{"compound": "Ti₄Se₃Te₅", "space_group": "Cm", "system": "fixed Mo₄Se₃Te₅ cell", "method": "r2SCAN+rVV10", "average nearest-neighbour interatomic distance [Å]": 2.611, "average of the 6 shortest interatomic distances from the Ti site [Å]": 2.666}
{"compound": "α-PbO2-type GeO2", "space_group": "Pbcn", "measured": "GeO2 (rutile, P42/mnm): band gap 4.68 eV (10 K, optical absorption)", "method": "DD-RSH-CAM", "computed bandgap energy [eV]": 5.67}
{"compound": "C₁₆H₂₀S₂", "space_group": "P1̄", "system": "at 2 GPa", "method": "r2SCAN+D3(BJ)", "atomic volume [Å³/atom]": 8.1}
{"compound": "TaNb₂SiC₄", "space_group": "P3m1", "system": "P3m1 ordering, 30% unlike pairs", "method": "SevenNet-l3i5 (machine-learned potential)", "energy relative to the P3m1 ordering with 40% unlike pairs [meV/atom]": 0.944}
{"compound": "Zr₄ZnC₂Bi", "space_group": "P6̄m2", "method": "vdW-DF-cx", "DOS near EF (about ±0.2 eV) [states/eV per atom]": 0.594}
{"compound": "Mn₅FePt₂Ni₈", "space_group": "P1̄", "system": "(001)-plane biaxial strain: -1%", "method": "r2SCAN", "DOS near EF (about ±0.4 eV) [states/eV per atom]": 0.533, "DOS spin polarization near EF [%]": -39.09, "largest local spin magnetic moment μ_spin [μB]": 3.775}
{"compound": "Rh3Mg2In", "space_group": "P4/mmm", "method": "r2SCAN", "DOS near EF (about ±0.2 eV) [states/eV per atom]": 0.374, "G_Hill [GPa]": 73.62, "E_Hill [GPa]": 188.0, "second-order elastic constant C11 [GPa]": 217.3, "second-order elastic constant C12 [GPa]": 102.0, "second-order elastic constant C13 [GPa]": 101.1}
{"compound": "PbMgS2", "space_group": "Pmmn", "method": "PBEsol", "remark": "without LO-TO splitting", "highest-frequency Γ mode without LO–TO splitting [cm-1]": 418}
{"compound": "CuAg6Bi2", "space_group": "P-62m", "method": "PBEsol", "E_form [eV per atom]": 0.15}
{"compound": "C₂₄H₁₆F₄I₂N₂", "space_group": "P1̄", "method": "rVV10", "longest C bond length in the first coordination shell [Å]": 1.510}
{"compound": "ilmenite CdSnO3", "space_group": "R-3", "method": "PBEsol", "atomic volume [Å³/atom]": 13.1}
{"compound": "Ni₈As₂P", "space_group": "C2/m", "method": "PBEsol", "Debye characteristic temperature from elastic data [K]": 363.6}
{"compound": "NbMoCu2Al4", "space_group": "C222", "method": "HSE06", "computed bandgap energy [eV]": 0.00}
{"compound": "BaAl₂TiO₆", "space_group": "R3", "system": "R3 ordering, 33% unlike pairs", "method": "rigid-ion Morse (force field)", "energy relative to the R3̄ ordering with 67% unlike pairs [meV/atom]": 121.5}
{"compound": "Rb₂KNbO₄", "space_group": "I4̄2m", "method": "SevenNet-0+D3(BJ) (machine-learned potential)", "G_Hill [GPa]": 6.77, "E_Hill [GPa]": 18.91, "second-order elastic constant C11 [GPa]": 41.15, "second-order elastic constant C12 [GPa]": 26.96, "second-order elastic constant C13 [GPa]": 26.57, "second-order elastic constant C33 [GPa]": 35.95}
{"compound": "CH₆F₆N₃As", "space_group": "R3̄m", "system": "at 1.5 GPa", "method": "r2SCAN+rVV10", "atomic volume [Å³/atom]": 8.7}
{"compound": "Ti2SiMoC4", "space_group": "P3m1", "method": "v2-sregTM", "DOS near EF (about ±0.2 eV) [states/eV per atom]": 0.284}
{"compound": "Co₂Al₃", "space_group": "I4/mmm", "method": "r2SCAN", "atomic volume [Å³/atom]": 12.1}
{"compound": "A15 V3Au", "space_group": "Pm-3n", "system": "+1.5% biaxial strain in the (111) plane, other dimensions held", "method": "HSE06", "DOS near EF (about ±0.2 eV) [states/eV per atom]": 0.610}
{"compound": "Na₃Mn₂AsO₆", "space_group": "C2/m", "method": "PBEsol", "net spin moment [μB/atom]": 0.00}
{"compound": "SrAlO₃", "space_group": "Pm3̄m", "method": "HSE06", "DOS near EF (about ±0.2 eV) [states/eV per atom]": 0.443}
{"compound": "SrLa₂HfO₆", "space_group": "R3̄", "method": "LAK", "electron band mass [m₀]": 0.62}
{"compound": "C₁₁H₁₇NO₃", "space_group": "P1", "system": "at 4 GPa", "measured": "C11H17NO3 (P1) at ambient pressure: volume 8.79 Å³/atom (150 K, diffraction)", "method": "HSE06+D3(BJ)", "remark": "doubtful: the cell isn't fully relaxed", "atomic volume [Å³/atom]": 6.9}
{"compound": "TiTaV₂C₄", "space_group": "C2/m", "method": "r2SCAN", "E_form [eV per atom]": -0.74}
{"compound": "HgTi2C", "space_group": "R-3m", "method": "SCAN", "remark": "doubtful: it includes the strain energy of another functional's geometry", "E_form [eV per atom]": -0.76}
{"compound": "Ag2TlNbO4", "space_group": "I-42m", "method": "LDA", "computed minimum vertical band gap [eV]": 2.038}
{"compound": "Co₂PtPd", "space_group": "P4/mmm", "system": "uniaxial [001] strain of -0.5%", "method": "EAM (force field)", "atomic volume [Å³/atom]": 13.0}
{"compound": "Cl", "space_group": "Pbca", "system": "at 4 GPa", "method": "HSE06+D3", "computed bandgap energy [eV]": 3.59}
{"compound": "AgF2", "space_group": "Cmce", "method": "rVV10", "remark": "doubtful: a missing or small moment may come from starting with too little spin, or none", "DOS near EF (about ±0.2 eV) [states/eV per atom]": 0.640}
{"compound": "SrLaAlO4", "space_group": "I4mm", "method": "HSE06", "remark": "doubtful: it includes the strain energy of another functional's geometry", "E_form [eV per atom]": -3.31}
{"compound": "SO₂", "space_group": "P4₂/mbc", "measured": "SO2 (Aea2): volume 18.45 Å³/atom (143 K, diffraction)", "method": "optB88-vdW", "atomic volume [Å³/atom]": 13.9}
{"compound": "α-nitrogen (N)", "system": "at 1 GPa", "method": "HSE06+D3", "remark": "doubtful: the pseudopotential, basis or grid may have caused an error", "electron band mass [m₀]": 1.37}